Simulation summary

[PBEsol] CaO4Cl2, neutral vacant Ca site in a sheet, 28 atoms per supercell: net spin moment of the cell = 2 μB, largest spin moment on one atom = 0.074 μB
[HSEsol] monoclinic Ti2ZrMoSe8 (space group C2/m), 2D slab, thickness of 2 layers: net magnetic moment = 0.2 μB per atom
[PBEsol0] triclinic NbGa5Se9 (space group P1), middle pair (remark: doubtful: it includes the strain energy of another functional's geometry): interaction energy of the pair (negative for attraction) = -0.026 eV
[r2SCAN] rhombohedral Ta2V3Mo (space group R-3m), Zr at the vanadium position, on 1 of 12 sublattice sites: lattice constant a = 5.133 Å, lattice constant c = 12.42 Å, mean distance from the doped site to its 6 nearest neighbours = 2.637 Å, change in volume per atom = 2.221 %
[PBEsol] orthorhombic Zn2AlNO2 (space group Cmc21), Ga at the Al position, on 1 of 6 sublattice sites: substitution energy = 2.2 eV
[SG4] orthorhombic Y3SnGe3 (space group Cmcm): calculated band gap = 0.0 eV
[r2SCAN] Zr3Pt4Si4 (space group Immm), neutral Pt interstitial, 33-atom cell, from the pure elements: formation energy = 2.4 eV
[PBEsol] PdCu8, slab model of the (100) surface, ~12 Å slab cut parallel to {110} of the cubic parent structure, with Ag occupying the outermost Cu sites (remark: doubtful): density of states within about 0.2 eV of the Fermi level = 0.322 states/eV per atom
[DD-RSH-CAM] rhombohedral Ba2BiNbO6 (space group R-3), neutral vacant O site, 30 atoms per supercell: calculated widest gap near the Fermi level = 2.413 eV, calculated gap between filled and empty levels = 2.413 eV [lab value: Ba2BiNbO6 (double perovskite, R-3): band gap = 2.8 eV (film, 300 K, UV-vis-NIR absorption)]
[HSE06] monoclinic Mg3MoN4 (space group C2/m): shortest distance between two atoms = 1.826 Å
[LDA] Sc2AlN3, slab model of the (100) surface, ~11 Å slab cut parallel to {211} of the cubic parent structure, with Ga occupying the outermost Sc sites: density of states within about 0.2 eV of the Fermi level = 0.424 states/eV per atom
[r2SCAN] Ti2MoAlC2 (space group P63mc), neutral Al-on-Ti antisite (3-fold site), 48-atom cell: density of states within about 0.4 eV of the Fermi level = 0.335 states/eV per atom
[PET-MAD-S 1.6 (machine-learned potential)] orthorhombic Hf2BN (space group Cmcm), neutral vacant Hf site (5-fold site), 32-atom supercell, elemental reference states: formation energy = 2.5 eV
[PBEsol] tetragonal RuCoNiAl(100) (space group I-4m2), film 3.6 angstroms in thickness: density of states within about 0.2 eV of the Fermi level = 1.174 states/eV per atom, spin polarisation near the Fermi level = -21.01 %, largest spin moment on one atom = 1.468 μB
[HSE06] cubic BaB6 (barium hexaboride) (space group Pm-3m), neutral vacant B site, supercell of 28 atoms, under boron-rich conditions (remark: doubtful: it includes the strain energy of another functional's geometry): formation energy = 5.2 eV
[PBEsol] tetragonal LaPtBN(100) (space group P4/nmm), film 3.8 angstroms in thickness: density of states within about 0.2 eV of the Fermi level = 0.570 states/eV per atom
[HSE06] monoclinic Fe2Co3Ni2 (space group C2/m): net magnetic moment = 1.9 μB per atom
[HISS] Y3PTe2, slab model of the (10-10) surface, roughly 11 angstroms thick, using the ordered phase's crystallographic axes, outermost tellurium atoms replaced by sulfur: work function = 3.3 eV
[rVV10] monoclinic TeS2 (tellurium disulfide) (space group C2): shear modulus (Hill average) = 12.75 GPa, Young's modulus (Hill average) = 32.28 GPa, Poisson's ratio (Hill average) = 0.266, longitudinal speed of sound in a polycrystal = 3.181 km/s, transverse speed of sound in a polycrystal = 1.797 km/s, elastic Debye temperature = 198.6 K
[LDA] 4Hb-TaSe2 (space group P63/mmc), Hf substituting for Ta (site 2 of 2), 1 in 12: density of states within about 0.4 eV of the Fermi level = 0.585 states/eV per atom
[PET-MAD-S 1.6 (machine-learned potential)] orthorhombic MgGa(110) (space group Cmcm), film 11.0 angstroms in thickness: surface energy = 0.8 J/m²
[HSE06] triclinic Y6Si2SbTe3 (space group P-1), In at the Si position, on 1 of 6 sublattice sites (remark: doubtful: it includes the strain energy of another functional's geometry): substitution energy = 1.5 eV
[MACE-MPA-0 (machine-learned potential)] L12 USn3(111), film 5.2 angstroms in thickness (remark: not the ground state): surface energy = 0.7 J/m²
[r2SCAN] tetragonal PbTiO3 (space group P4mm), As substituting for Ti, 1 in 8: lattice constant a = 3.837 Å, lattice constant c = 4.549 Å, mean distance from the doped site to its 5 nearest neighbours = 1.923 Å, change in volume per atom = 1.101 %